Computed values

Crystal  Space group  System  Functional  Remark  Result  expt.
(010) orthorhombic HfTiSi$_{4}$ surface  Amm2  7.2 Å thick layer  PW91  -  work function Φ 4.5 eV  -
trigonal MoN  P3m1  neutral missing Mo atom, supercell of 36 atoms, under molybdenum-rich conditions  PBEsol  -  defect formation enthalpy ΔH$_{f}$ -0.6 eV  -
rhombohedral GeCr$_{2}$SiSe$_{6}$  R3  2D slab, 2 monolayers  HSEsol  -  net magnetization 0.6 μB/atom  -
rhombohedral Ga$_{3}$Al$_{2}$As$_{5}$  R3m  neutral Ga on the As site (site 1 of 5), 40-atom supercell  r2SCAN  -  theoretical largest gap near E$_{F}$ 0.593 eV; theoretical occupied-unoccupied gap 0.000 eV  Al0.40Ga0.60As (alloy, F-43m): band gap = 1.92 eV (film, 296 K, band-edge photoluminescence peak energy, composition by AES)
cubic CdHg$_{3}$Te$_{4}$  P-43m  -  PBE+D3  -  V/N 35 Å3/atom  -
Pd3Sb4  C2/m  -  WC  -  V/N 21 Å3/atom  -
YN  -  (001) film, about 15 Å thick, with Ti for the outermost Y  LDA  doubtful  work function Φ 3.9 eV  -
trigonal GeSi$_{3}$C$_{3}$Sn  P3m1  neutral missing C atom (site 2 of 3), 32-atom supercell  PBEsol  -  mean outward displacement of first-shell atoms from the defect site -0.269 Å; maximum atomic displacement in the host lattice 1.312 Å  -
LaPt$_{2}$GeSi  -  (010) surface slab, ~11 Å slab cut parallel to the {100} planes of the tetragonal parent structure  PBE  -  average DOS within approximately ±0.2 eV of the Fermi level 0.454 states/eV per atom  -
hexagonal InS  P-6m2  2D slab, 1-layer  PBE+D3(BJ)  -  VBM depth below vacuum 6.4 eV  -
orthorhombic Li$_{2}$SiO$_{3}$  Cmc2$_{1}$  -  PBEsol  -  mass per unit volume 2.537 g cm⁻³; mean nearest-neighbour distance 1.725 Å; cell length a 9.379 Å; unit cell dimension b 5.380 Å; lattice parameter c 4.669 Å; mean nearest-neighbour (NN) distance of silicon for a coordination number of 4 1.648 Å  density = 2.52 g/cm³ (298 K), a = 9.394, b = 5.404, c = 4.649 Å (298 K, diffraction, on the paper's own axes)
PbSe  -  (110) surface slab, about 15 Å thick, with tin in place of the outermost lead  PBE  -  VBM depth below vacuum 4.4 eV  -
Al3AsSb2  Imm2  (010) surface, 12.7 Å film  LDA  -  theoretical band gap E$_{g}$ 0.6 eV  -
TaPbSe2  P-6m2  (11-20) surface, 5.2 Å film  r2SCAN  -  theoretical band gap E$_{g}$ 0.0 eV  bulk TaPbSe2 (P-6m2): band gap = 0 eV (a metal, no gap)
Sr2AgAuBi2  P-6m2  (11-20) surface, 4.9 Å film  PBE  -  conduction band minimum below the vacuum level 3.2 eV  -
CuPt-ordered In2PAs  R3m  (11-20) surface, 8.6 Å film  PBE  -  theoretical minimum direct band gap 1.002 eV  -